DFT results

[r²SCAN] tetragonal PdNiGe (#129), -0.75% biaxial strain parallel to (110) (remark: without LO-TO splitting): highest phonon wavenumber at q = 0 (without LO–TO splitting) = 301 cm^-1
[PBEsol] cubic Ni₄SnSiO₈ (#216) (remark: without LO-TO splitting): highest phonon wavenumber at q = 0 (without LO–TO splitting) = 728 cm^-1
[MACE-MPA-0+D3(BJ) (machine-learned potential)] rhombohedral CdAlSbSe (#160) (remark: without LO-TO splitting): highest phonon wavenumber at q = 0 (without LO–TO splitting) = 321 cm^-1
[r²SCAN] rhombohedral MgHg₃ZnTe₅ (#160), uniaxial [112̄0] strain of +1.2% (remark: doubtful: differences from other cells or methods may come from unequal k-meshes, smearings or other settings; without LO-TO splitting): highest phonon wavenumber at q = 0 (without LO–TO splitting) = 259 cm^-1
[r²SCAN] LiNbO3-type magnesium metasilicate, at a pressure of 3 GPa (remark: without LO-TO splitting): highest phonon wavenumber at q = 0 (without LO–TO splitting) = 873 cm^-1 [measured: MgSiO3 (R-3) at ambient pressure: highest zone-centre phonon = 802 cm⁻¹ (powder, 293 K, Raman spectroscopy)]
[PBEsol] rhombohedral SnGe₃Si₂N₈ (#166) (remark: without LO-TO splitting): highest phonon wavenumber at q = 0 (without LO–TO splitting) = 838 cm^-1
[r²SCAN] rhombohedral CsNa₂BiBr₆ (#146) (remark: without LO-TO splitting): highest phonon wavenumber at q = 0 (without LO–TO splitting) = 168 cm^-1
[PBEsol] tetragonal LaCoBN (#129) (remark: without LO-TO splitting): highest phonon wavenumber at q = 0 (without LO–TO splitting) = 925 cm^-1
[HSE06] monoclinic RbTlI₂O₆ (#6) (remark: without LO-TO splitting): highest phonon wavenumber at q = 0 (without LO–TO splitting) = 829 cm^-1
[SevenNet-0 (machine-learned potential)] orthorhombic Sr₃AsP (#59) (remark: without LO-TO splitting): highest phonon wavenumber at q = 0 (without LO–TO splitting) = 206 cm^-1
[r²SCAN] calcium ferrite-type strontium scandate (remark: without LO-TO splitting): highest phonon wavenumber at q = 0 (without LO–TO splitting) = 645 cm^-1
[HISS] cubic VMnAl₂ (#216) (remark: without LO-TO splitting): highest phonon wavenumber at q = 0 (without LO–TO splitting) = 445 cm^-1